With PBEsol+DMFT, we obtain for CaF2-type cobalt disilicide (under biaxial strain of -1% in the (001) plane) a calculated band-gap energy of 0.0 eV.
With mBJ, we obtain for orthorhombic ordered In0.5Ga0.5P0.5Sb0.5 (Pmm2) a calculated band-gap energy of 0.4 eV.
Calculations on monoclinic BiSb3Te6 (Cm) with HSE06+D3(BJ) yield a calculated band-gap energy of 0.5 eV. As measured, BiSb3Te6 (alloy, R-3m) has a band gap of 0.17 eV (FTIR absorption edge).
With r2SCAN, we obtain for orthorhombic BeHF (I212121) (under biaxial strain of -3% in the (100) plane) a calculated band-gap energy of 7.2 eV.
Calculations on tetragonal AgKSe (P4/nmm) (under +1.8% shear between [001] and [110]) with DD-r2SCANH yield a calculated band-gap energy of 1.9 eV.
Calculations on TaVGe2Si2 (C2/m) with HSE06 yield a calculated band-gap energy of 0.0 eV.
With LDA, we obtain for Bi2O2Te (I4/mmm) (-1.6% biaxial strain in the (001) plane) a calculated band-gap energy of 0.0 eV.
With HSE06, we obtain for orthorhombic Au3Mo (Pmmn) a calculated band-gap energy of 0.0 eV.